DFT-PBEsol predicts that the (11-20) surface of alpha-GeTe (4.2 Å film) has a theoretical band-gap energy of 0.5 eV. As measured, bulk GeTe (R3m) has an optical gap of 0.8 eV (crystalline, approximate absorption edge, probably Burstein-shifted above the true gap). vdW-DF2 predicts that a two-dimensional structure of trigonal GaLaTe3 (P3m1, no. 156) (1 layer) has a theoretical band-gap energy of 0.0 eV. PBE+D3 gives the (110) surface of ZB InP (6.3 Å film) a theoretical lowest direct bandgap of 1.151 eV. When bulk InP (F-43m) is measured, the band gap is 1.35 eV (300 K). DFT-PBE predicts that the (001) surface of Zr2TaC3 (I4/mmm) (13.8 Å film) has an electron work function of 3.4 eV. DFT-PBEsol gives neutral Sb on the Ga site (Sb_Ga) in trigonal GaInAsSb (P3m1, no. 156) (36-atom cell) a theoretical E_gap (HOMO-LUMO) of 0.000 eV. DFT-PBEsol predicts that HfTiO4 (P2/c) has a volume of 13 Å3/atom. DFT-PBEsol predicts that the (110) surface of tetragonal AlInSc3N5 (I4mm, no. 107) (6.7 Å film) has a mean NN distance of 2.112 Å, a separation of the film's two opposite outermost atomic planes of 4.670 Å and a minimum distance between any two atoms of 1.930 Å. TPSS gives monoclinic Pt12Ti4Si15Ge (Cm, no. 8) a N(E) within ~0.4 eV of E_F of 0.489 states/eV per atom. DFT-PBEsol predicts that the (010) surface of orthorhombic Al4NiTi (Amm2, no. 38) (7.8 Å film) has a N(E) within ~0.2 eV of E_F of 0.600 states/eV per atom. PBE+D3(BJ) predicts that a two-dimensional structure of rhombohedral Hg2PBr (R3m, no. 160) (1 layer) has a cleavage energy of 0.3 J m-2. rVV10 gives a neutral S monovacancy (V_S) (site 3 of 4) in 6R-TaS2 (24-atom cell, S-rich) an E_form of 3.3 eV. DFT-r2SCAN predicts that hexagonal Re2C (P6_3/mmc, no. 194) has a unit-cell parameter a of 2.851 Å and a c of 9.856 Å. As measured, it has a = 2.842, c = 9.858 Å (powder XRD). MS2 gives V substituting for W in a sheet of WS2 (25% V) an electron work function of 5.9 eV. DFT-HSE06 gives the (11-20) surface of rhombohedral RbCsClI (R3m, no. 160) (7.7 Å film) a VBM depth below vacuum of 5.8 eV. rSCAN predicts that the (11-20) surface of trigonal Mg2SrN2 (P-3m1, no. 164) (3.6 Å film) has a theoretical band-gap energy of 0.7 eV. DFT-PBE gives the (110) surface of tetragonal InSc2Y2N5 (I4/mmm, no. 139) (4.8 Å film) a VBM depth below vacuum of 3.3 eV.